Calculated properties

Compound & Space group & Case & Theory & Result & lab value \\
\hline
copper magnesium oxide CuMg$_{15}$O$_{16}$ & I4/mmm & - & r2SCAN+U & density 3.81 g/cm3; formation energy with respect to competing phases 13 meV atom⁻¹ & - \\
LiCa$_2$IBr$_2$ClF(001) surface & P$\bar{1}$ & - & r2SCAN+rVV10 & surface energy per unit area 0.09 J m⁻² & - \\
lithium copper antimonide LiCu$_4$Sb & F$\bar{4}$3m & - & PBEsol & shear elastic modulus 60 GPa; Young's modulus 151 GPa & - \\
sodium copper titanium oxide NaCuTiO$_3$ & C2/m & - & r2SCAN & density 3.45 g/cm3; formation energy with respect to competing phases 65 meV atom⁻¹; atomization energy per atom 5.28 eV/atom & - \\
palladium gold oxide PdAuO$_2$ & Pmmm & (101)-oriented surface & RPBE & ΔE$_{ads}$(CO) at the RPBE level -0.11 eV; ΔE$_{ads}$(COOH) at the RPBE level -0.56 eV; ΔE_CO* − ΔE_COOH* calculated with RPBE 0.45 eV & - \\
mercury tungsten oxide HgWO$_4$ & P2$_1$/c & - & r2SCAN+rVV10 & total magnetic moment per atom 0.00 Bohr magnetons per atom & - \\
La$_2$TaN$_2$S$_2$ & I4/mmm & - & r2SCAN & bulk modulus B$_0$ 128 GPa & - \\
Ti-Ta-Ni compound TiTa$_3$Ni$_{12}$ & P4/mmm & - & r2SCAN & density 11.32 g/cm3; formation energy with respect to competing phases 12 meV atom⁻¹; atomization energy per atom 5.63 eV/atom; N(E$_F$) 0.40 per eV per atom & - \\
Ruddlesden-Popper Ba$_3$Zr$_2$S$_7$ & P4$_2$/mnm & - & r2SCAN+rVV10 & shear elastic modulus 24 GPa; Young's modulus 65 GPa & Young's modulus = 69 GPa (nanoindentation of a single crystal) \\
YB & R-3m & - & r2SCAN+D4 & bulk modulus B$_0$ 84 GPa & - \\
titanium gallium aluminum carbide Ti$_3$GaAlC$_2$ & R3m & - & r2SCAN & density 4.81 g/cm3; atomization energy per atom 5.86 eV/atom; N(E$_F$) 0.204 per eV per atom & - \\
CrTiN2 & I41/amd & (105) surface & r2SCAN & surface energy per unit area 2.01 J m⁻² & - \\
Ca$_4$P$_2$I & R$\bar{3}$m & - & r2SCAN+rVV10 & bulk modulus B$_0$ 28 GPa & - \\
Si$_2$H$_2$S$_3$ & Pnma & - & HSE06+D3 & ΔH$_f$ -0.47 eV/atom & - \\
BaThZn2Si2 & P-3m1 & - & r2SCAN & shear elastic modulus 53 GPa; Young's modulus 128 GPa & - \\
Li$_2$BeSiO$_4$(110) surface & I$\bar{4}$2m & - & r2SCAN+rVV10 & surface energy per unit area 1.35 J m⁻² & - \\